Calculated properties

formula & symmetry & case & theory & result & observed \\
\hline
half-Heusler YPtSb & - & - & SevenNet-0 (machine-learned potential) & heat of formation -1.22 eV/atom & - \\
In2Al3NSb4 & R3m & - & PET-MAD-S 1.6 (machine-learned potential) & softest optical mode frequency at q = 0 (negative if unstable) -185.3 cm-1 & - \\
Co4HfZrSi4 & P4/mmm & uniaxial [110] strain of +2.4% & PET-OMat-S (machine-learned potential) & average volume per atom 13.6 A^3/atom & - \\
Nb3W3Co6Cu & Cm & - & GGA-PBEsol & volumetric mass density 12.35 g/cm^3; average nearest-neighbor distance 2.472 Å; lattice parameter a 8.214 Å; b-axis lattice constant 4.776 Å; unit-cell edge length c 8.970 Å; β (conventional cell) 107.6 deg & - \\
Na3TaNb2O9 & P-3m1 & +1% biaxial strain in the (0001) plane & SevenNet-l3i5 (machine-learned potential) & average volume per atom 12.9 A^3/atom & - \\
Ti4GaC2Bi & P-6m2 & uniaxial [0001] strain of +1.5% & GGA-PBE & computed band gap 0.00 eV & - \\
Cd2Zn2S3Se & P3m1 & +0.5% (0001) biaxial strain & r2SCAN+rVV10 & average volume per atom 23.0 A^3/atom & - \\
ZrSSe & - & 2D sheet & HSE & computed band gap 1.41 eV & - \\
TiCoGa5 & P4/mmm & uniaxial [001] strain of -2% & GGA-PBEsol & D(E) averaged from about 0.2 eV below to about 0.2 eV above EF 0.436 states/eV per atom & - \\
Al2NP & P3m1 & - & PBE0 & computed band gap 1.27 eV & - \\
PbSn & F222 & +1% (100) biaxial strain & GGA-PBEsol & D(E) averaged from about 0.2 eV below to about 0.2 eV above EF 0.547 states/eV per atom; ΔE vs. the undeformed cell 1.814 meV per atom; mean in-plane normal stress in the tension-positive convention 1.036 GPa & - \\
SnNiPF & P4/mmm & under an applied pressure of 8 GPa & GGA-PBE & D(E) averaged from about 0.2 eV below to about 0.2 eV above EF 0.894 states/eV per atom; ⟨vF⟩ 2.564 10⁵ m/s; spin polarisation of the electronic states near the Fermi level -77.73 %; maximum local spin moment 0.651 μB & - \\
AgIn & Fd-3m & - & GGA-PBEsol & computed band gap 0.00 eV & - \\
Mo2VReS8 & Pmm2 & -2.4% (010) biaxial strain & PBE+D3(BJ) & average volume per atom 15.9 A^3/atom & - \\
MgIn2HfO6 & P-3m1 & uniaxial [11-20] strain of +1.5% & PET-MAD-S 1.6 (machine-learned potential) & average volume per atom 12.7 A^3/atom & - \\
In2Al3P2As3 & R3m & -1.5% biaxial strain in the (11-20) plane, other dimensions held & GGA-PBEsol & average electron effective mass 0.35 m_e & - \\
Sn2GeSiO8 & P2/m & +0.75% (001) biaxial strain & HSE06@PBE & computed band gap 2.84 eV & - \\
Mg3Al2N4 & C2/c & - & GGA-PBE & min. Al–1NN distance 1.873 Å; longest center-to-vertex distance in the Al coordination polyhedron 1.941 Å & - \\
Zr2S3Te & P3m1 & +1.5% (0001) biaxial strain & DFT-LDA & D(E) averaged from about 0.2 eV below to about 0.2 eV above EF 0.415 states/eV per atom & - \\
C & Fd-3m & - & PBEsol+SOC & computed minimum direct band gap 5.521 eV & smallest direct gap = 7.3 eV (diamond) \\
HfZrNb2O8 & Pmm2 & +1% (001) biaxial strain & GGA-PBEsol & average volume per atom 10.8 A^3/atom & - \\
ST12 Ge & - & - & GFN1-xTB (tight binding) & bulk modulus B0 59 GPa & bulk modulus = 76 GPa (Ge-III, st12, pressure derivative fixed at 5, compression) \\
Sc3Ga2N5 & R-3m & - & GGA-PBEsol & average electron effective mass 0.44 m_e & - \\
Ge3Si5C4 & P3m1 & - & GGA-PBE & average volume per atom 14.6 A^3/atom & - \\
GeHfO4 & F-43m & - & MACE-MPA-0 (machine-learned potential) & bulk modulus B0 93 GPa & GeHfO4 (I41/a): bulk modulus = 242 GPa (high-pressure angle-dispersive powder X-ray diffraction) \\
half-Heusler MnPtSn & - & -2% (111) biaxial strain & GGA-PBE & D(E) averaged from about 0.2 eV below to about 0.2 eV above EF 0.589 states/eV per atom; ⟨vF⟩ 5.125 10⁵ m/s; spin polarisation of the electronic states near the Fermi level -16.70 %; maximum local spin moment 3.588 μB & unstrained MnPtSn (cubic half-Heusler, F-43m): ordered moment = 3.52 μB (for Mn, 2 K, powder neutron diffraction) \\
In2Ga3Al3N8 & Pm & ordered Pm structure with 60% unlike-atom pairs & PET-OMat-S (machine-learned potential) & average volume per atom 12.3 A^3/atom & - \\
Hf3ZrN4 & I4/mmm & - & GGA-PBE & D(E) averaged from about 0.2 eV below to about 0.2 eV above EF 0.309 states/eV per atom & - \\
SnBiSbS4 & R3m & lattice fixed to that of SnBiSbSe4 & r2SCAN+rVV10 & D(E) averaged from about 0.2 eV below to about 0.2 eV above EF 0.464 states/eV per atom & - \\
WSnSe4 & P-6m2 & lattice fixed to that of WSnS4 & rev-vdW-DF2 & softest optical mode frequency at q = 0 (negative if unstable) 36.64 cm-1 & - \\
KScAg4O4 & I-4m2 & under an applied pressure of 10 GPa & r²SCAN & average volume per atom 13.8 A^3/atom & - \\
Co3Ir & P4/mmm & - & GGA-PBE & D(E) averaged from about 0.2 eV below to about 0.2 eV above EF 1.369 states/eV per atom; ⟨vF⟩ 2.941 10⁵ m/s; spin polarisation of the electronic states near the Fermi level -18.28 %; maximum local spin moment 1.724 μB & - \\